Simulation summary

- orthorhombic Hf2O8SiSn in Cmm2: PBEsol average volume per atom 11.2 Å³ per atom
- Ag2InGa in P4/mmm, on the lattice of Mg2InGa: r2SCAN electronic density of states near the Fermi level (within about 0.2 eV) 0.381 states/eV per atom
- TiCu2 in Cmcm: rev-vdW-DF2 electronic density of states near the Fermi level (within about 0.4 eV) 0.616 states/eV per atom
- orthorhombic ordered InAs0.4Sb0.6 in Imm2, -4.5% biaxial strain in the (001) plane, other dimensions held: HISS calculated smallest direct gap 0.856 eV, strain energy per atom 54.69 meV/atom, mean in-plane normal stress in the tension-positive convention -6.790 GPa [experiment: unstrained InAs0.4Sb0.6 (alloy, F-43m): optical gap 0.1 eV (298 K, approximate composition of gap minimum; may be raised by Moss-Burstein shift, optical absorption)]
- tetragonal Au2Cu2InSn in I4mm: HSE06 electronic density of states near the Fermi level (within about 0.2 eV) 0.238 states/eV per atom
- zinc-blende CdS: HSE06 calculated energy gap 2.11 eV [experiment: band gap 2.4 eV (sphalerite)]
- tetragonal HfRuZr in I4mm: r2SCAN E_form -0.48 eV atom⁻¹
- B1 SSc, +1.2% uniaxial strain along [110]: HSE06 calculated energy gap 0.00 eV [experiment: unstrained SSc (Fm-3m): band gap 0 eV (metallic, no gap)]
- rhombohedral Cd2HgS4Zn in R3m: DSH+SOC calculated smallest direct gap 1.950 eV
- orthorhombic S8Ta2VW in Pmm2: LDA magnetic moment 0.04 μB/atom
- rhombohedral Rb3SeTaTe3 in R3m: PBEsol hole effective mass (harmonic mean over directions) 0.813 mₑ, elastic constant C11 16.10 GPa, elastic constant C12 9.96 GPa, elastic constant C13 8.97 GPa, elastic constant C33 23.97 GPa
- zinc-blende AsGa in F-43m, +2.25% shear strain between [110] and [001]: r2SCAN minimum optical phonon frequency ω_min at the Γ point (imaginary modes negative) 263.1 cm⁻¹
- Mg4NiRh in Cmmm, -2% biaxial strain in the (010) plane: r2SCAN electronic density of states near the Fermi level (within about 0.2 eV) 0.354 states/eV per atom, strain energy per atom 5.523 meV/atom, mean in-plane normal stress in the tension-positive convention -2.736 GPa
- cubic GdInNi4 in F-43m: SCAN+rVV10 magnetic moment 1.14 μB/atom [experiment: saturation moment per atom 1.15 μB (powder, 2 K, SQUID magnetometry)]
- tetragonal Al4CaGa3 in P4/mmm: r2SCAN electronic density of states near the Fermi level (within about 0.2 eV) 0.247 states/eV per atom
- tetragonal Au2BaGa2 in I4/mmm: PBEsol (remark: without LO-TO splitting) maximum zone-center phonon frequency (no LO-TO splitting) 166 cm⁻¹
- orthorhombic AgCoEr in Imma: PBEsol average volume per atom 17.3 Å³ per atom
- monoclinic Ag2Au3 in C2/m, at 8 GPa: HSE06 electronic density of states near the Fermi level (within about 0.2 eV) 0.209 states/eV per atom
- orthorhombic Cd2Mg2O5Zn in Imm2: r2SCAN E_form -1.91 eV atom⁻¹
- tetragonal BaTe4Tl2 in P4/nbm: PET-OMAD-S (machine-learned potential) average volume per atom 36.6 Å³ per atom
- tetragonal MgPd3Sc2 in P4/mmm, +3.6% uniaxial strain along [110]: r2SCAN calculated energy gap 0.00 eV
- triclinic Br5IInLaNa2 in P1: r2SCAN E_form -1.80 eV atom⁻¹
- Y2AgAuTe in P-6m2: HSE06 minimum optical phonon frequency ω_min at the Γ point (imaginary modes negative) 46.51 cm⁻¹
- tetragonal Au2Cd3Mg3Pt4 in I4/mmm: r²SCAN+SOC electronic density of states near the Fermi level (within about 0.4 eV) 0.276 states/eV per atom